Crystal, Symmetry, Case, Theory, Result, observed
PbCd₄S₃Te₂, "I4/mmm, No. 139", -, WC, DOS within ~0.2 eV of EF 0.196 states/eV per atom, -
SnI₄ (stannic iodide), "I-42m, No. 121", -, r²SCAN+D3(BJ), cell volume per atom 46.3 Å³ per atom, SnI4 (Pa-3): volume = 46.07 Å³/atom (diffraction)
Sr2Ta2O7, Cmc21, -, HSE06, calculated minimum direct band gap 4.400 eV, Sr2Ta2O7 (Cmcm): band gap = 4.6 eV (powder)
Co₄NiCu₃, "R-3m, No. 166", under 2.5 GPa, PBEsol, net spin moment 0.86 μB/atom, -
Nb₂CoCu, "I4/mmm, No. 139", uniaxial strain ε = -1.5% along [110], MACE-MPA-0 (machine-learned potential), elastic strain energy 1.725 meV/atom; axial stress under uniaxial loading (tensile positive) -2.615 GPa, -
Sc2Ti6N, Fm-3m, -, r2SCAN, cell volume per atom 16.9 Å³ per atom, -
InAl₂GaAs₂P₂, "Cm, No. 8", -, PET-MAD-S 1.6 (machine-learned potential), cell volume per atom 22.9 Å³ per atom, -
AlB2-type niobium diboride, -, [11-20]–[0001] shear strain: +3%, r2SCAN, reflectivity at 589 nm 69.92 %; 589 nm refractive index 2.141; Im(ñ) at 589 nm 4.313; 193 nm refractive index 2.415; Im(ñ) at 193 nm 1.985, -